crystal	space group	system	functional	remark	result	measured
NdCoAsO	P4/nmm	-	DFT (r2SCAN)	-	ΔE_f -1.88 eV per atom	-
ordered Mg0.25Cd0.5Hg0.25Te(11-20)	R3m	t_film = 11.5 Å	HISS	-	theoretical band gap E_g 2.15 eV	-
PbB2Se4(100)	I422	t_film = 3.7 Å	HISS+SOC	-	theoretical band gap E_g 1.24 eV	-
BaAu2P4	Fddd	tin atom occupying a phosphorus lattice site (Sn_P), substitution level 1/16	r2SCAN+rVV10	-	substitution energy 1.23 eV	-
ordered Mg0.5Zn0.5O	P4/nmm	-	SevenNet-0 (machine-learned potential)	-	volume 9.9 Å³/atom	-
W2Al	P-3m1	(11-20) surface, 13.3 Å film	MS-PBEl	-	workfunction 4.81 eV	-
RbK2I3	P-3m1	neutral Rb-on-K antisite, 24-atom cell, from the pure elements	hybrid DFT (HSE06)	doubtful: it includes the strain energy of another functional's geometry	E_f 0.00 eV	-
In5Sn3	P4/mmm	-	DFT (r2SCAN)	-	lattice parameter along the a axis 3.498 Å; c 17.47 Å	-
Na2CdCl4	Cmmm	-	DFT-PBEsol	-	crystallographic density D_x 2.872 g cm⁻³; mean NN distance 2.674 Å; lattice parameter along the a axis 7.979 Å; lattice parameter b 11.20 Å; c 3.883 Å; avg. distance from Cl to its 4 NNs 2.736 Å	-
Zn2PBr	I-42d	antimony atom occupying a phosphorus lattice site (Sb_P), substitution level 1/10	DD-r2SCANH	-	theoretical maximum bandgap in the neighbourhood of the Fermi energy 3.079 eV; theoretical electronic gap between occupied and empty levels 3.079 eV	-
AgCuHgSiS4(100)	I-4	t_film = 8.3 Å	r2SCAN+D3(BJ)-ATM	-	electron affinity χ 5.67 eV	-
W4Mo4CoNi	P1	-	BEEF-vdW	-	total magnetic moment per atom 0.18 μ_B/atom	-
SrLaTeSe	R3m	neutral antisite selenium on the tellurium sublattice (Se_Te), calculated in a cell of 28 atoms	DFT (r2SCAN)	-	average outward displacement of the defect's nearest neighbors -0.127 Å; displacement d_max of the most displaced host atom 0.164 Å	-
MgZrPd	P31m	neutral magnesium vacancy (V_Mg), 27-atom supercell, elemental reference states	DFT-PBEsol	-	E_f 0.11 eV	-
Mg5AgIn4	P4/mmm	(110) surface, 9.2 Å film	DFT-PBEsol	-	workfunction 3.99 eV	-
IrNi	R-3m	Cu substituting for Ni, 1 in 16	mBEEF	doubtful: it includes the strain energy of another functional's geometry	substitution energy 0.27 eV	-
CaCuO2	Cmmm	(110) surface, 18.9 Å film	DFT-PBEsol	-	theoretical band gap E_g 0.00 eV	bulk CaCuO2 (P4/mmm): band gap 1.5 eV
La3Zn2Al(110)	P4/mmm	t_film = 13.0 Å	DFT-PBEsol	-	surface energy per unit area 0.91 J/m²	-
AgCd2InSe4	I-42m	gold atom occupying a silver lattice site (Au_Ag), substitution level 1/4	DFT (r2SCAN)	-	substitution energy 0.67 eV	-
Pb4ZnSn3Se4Te4	C2/m	-	MACE-MPA-0 (machine-learned potential)	-	G_VRH 17.64 GPa; E_Hill 45.33 GPa; highest phonon frequency at q = 0 for the cell used in the calculation 168.5 cm⁻¹; Poisson's ratio (Voigt–Reuss–Hill average) 0.285; longitudinal sound speed in the polycrystalline material 2.906 km/s; polycrystalline shear wave velocity 1.593 km/s	-
Ag2CuAl4(010)	Imm2	t_film = 9.6 Å	DFT (r2SCAN)	-	mean NN distance 2.647 Å; geometric slab thickness excluding atomic radii 8.297 Å; closest atom–atom distance 2.532 Å	-
MoBiF6	R-3	(10-10) surface, 4.9 Å film	DFT (r2SCAN)	-	maximum local spin moment 1.945 μ_B	-
Cd2In3AlO8	R-3m	Pb substituting for In, 1 in 6	DFT (LDA)	-	theoretical maximum bandgap in the neighbourhood of the Fermi energy 0.648 eV; theoretical electronic gap between occupied and empty levels 0.000 eV	-
Na2PbMnCl6	R3	gold atom occupying a manganese lattice site (Au_Mn), substitution level 1/4	DFT (r2SCAN)	doubtful	c 18.74 Å	-
ordered In0.5Ga0.5BP2	P1	-	vdW-DF-C09	-	theoretical band gap E_g 0.25 eV	-
Hf3Ge2	P4/mbm	titanium atom occupying a germanium lattice site (Ti_Ge), substitution level 1/12	optB86b-vdW	-	DOS within ~0.4 eV of E_F 0.685 states/eV per atom	-
Co3Ga4	R-3m	ruthenium atom occupying a cobalt lattice site (Ru_Co) (11-fold site), substitution level 1/12	DFT (LDA)	-	DOS within ~0.4 eV of E_F 0.705 states/eV per atom	-
ordered W0.5Mo0.5Se2	R3m	-	HSEsol	-	theoretical maximum bandgap in the neighbourhood of the Fermi energy 1.399 eV; theoretical electronic gap between occupied and empty levels 1.399 eV	W0.5Mo0.5Se2 (monolayer, P63/mmc): optical gap 1.65 eV (monolayer, 12 K, photoluminescence)
La2Y2Hf3	Amm2	-	DFT-PBEsol	-	DOS within ~0.4 eV of E_F 1.368 states/eV per atom; Y4Hf3–La4Hf3 mixing energy (I4/mmm endmembers as reference) 11.07 meV per atom	-
Pt4CuAl3	Fmmm	-	EAM (force field)	doubtful: it relaxed to a cell whose proportions differ from the given one's by over 8%	C44 71.62 GPa; Poisson's ratio (Voigt–Reuss–Hill average) 0.368; longitudinal sound speed in the polycrystalline material 4.510 km/s; polycrystalline shear wave velocity 2.058 km/s; Debye characteristic temperature from elastic data 282.8 K	-
Bi2Sb2S3	R-3m	neutral sulfur vacancy (V_S) (6-fold site), 28-atom supercell, elemental reference states	HSE06+D3(BJ)	doubtful: it includes the strain energy of another functional's geometry	E_f 2.68 eV	-
HgGa4P4Se(11-20)	R3m	t_film = 3.9 Å	DFT-PBEsol	-	surface energy per unit area 0.50 J/m²	-